Simulation summary

At the LDA level, Cu3TaSe3S (R3m) (remark: doubtful: it includes the strain energy of another functional's geometry) shows a formation energy of -0.48 eV atom⁻¹.
At the MACE-MPA-0 (machine-learned potential) level, Zn₂SnGeO₆ (#146) shows a formation energy of -1.67 eV atom⁻¹.
In experiments on CdCl2 (R-3m), the formation enthalpy is -389 kJ/mol (298 K). At the PBE+D3 level, CdCl₂ (#115) (remark: doubtful: it includes the strain energy of another functional's geometry) shows a formation energy of -1.13 eV atom⁻¹.
According to PBE, In₂GaAl₃Sb₆ (#5) has a formation energy of -0.14 eV atom⁻¹.
According to SevenNet-0 (machine-learned potential), Li2Nb2N3F3 (C2) has a formation energy of -1.76 eV atom⁻¹.
Experiment gives PbF2 (Fm-3m) a formation enthalpy of -161.6 kcal/mol (β, 298 K). According to TPSS, cubic PbF₂ (remark: doubtful: it includes the strain energy of another functional's geometry) has a formation energy of -2.35 eV atom⁻¹.
At the PET-OMAD-S (machine-learned potential) level, Ti₂HfCN₂ (#139) shows a formation energy of -1.60 eV atom⁻¹.
Experimentally, MgSeO4 (phase not stated) has a formation enthalpy of -968.51 kJ/mol, or -1.673 eV/atom (298 K). At the rSCAN level, MgSeO₄ (#63) (remark: doubtful: it includes the strain energy of another functional's geometry) shows a formation energy of -1.60 eV atom⁻¹.
According to MACE-MPA-0 (machine-learned potential), IrRu₂NiGe₂ (#115) has a formation energy of -0.11 eV atom⁻¹.
Experimentally, PtGe (Pnma) has a formation enthalpy of -91 kJ/mol (by direct synthesis calorimetry). At the optB88-vdW level, MnP-type PtGe (remark: doubtful: it includes the strain energy of another functional's geometry) shows a formation energy of -0.44 eV atom⁻¹.
According to PET-OMat-S (machine-learned potential), PbHg₂Sn₂S₅ (#139) (remark: doubtful: the cell's symmetry or starting geometry may have kept it from a lower structure) has a formation energy of -0.26 eV atom⁻¹.
According to r2SCAN, ZrTa4C5 (C2/m) (remark: doubtful: it includes the strain energy of another functional's geometry) has a formation energy of -0.82 eV atom⁻¹.
At the SCAN level, Hf₅ScFeSb₂ (#38) shows a formation energy of -0.45 eV atom⁻¹.
According to MACE-MPA-0 (machine-learned potential), ordered Zr₀.₂Ti₀.₈N (#71) has a formation energy of -1.73 eV atom⁻¹.
According to PW91, HfZrGeSiO₈ (#82) (remark: doubtful: it includes the strain energy of another functional's geometry) has a formation energy of -2.92 eV atom⁻¹.
At the MACE-MPA-0 (machine-learned potential) level, Nb₄TaVC₂N₄ (#8) shows a formation energy of -0.74 eV atom⁻¹.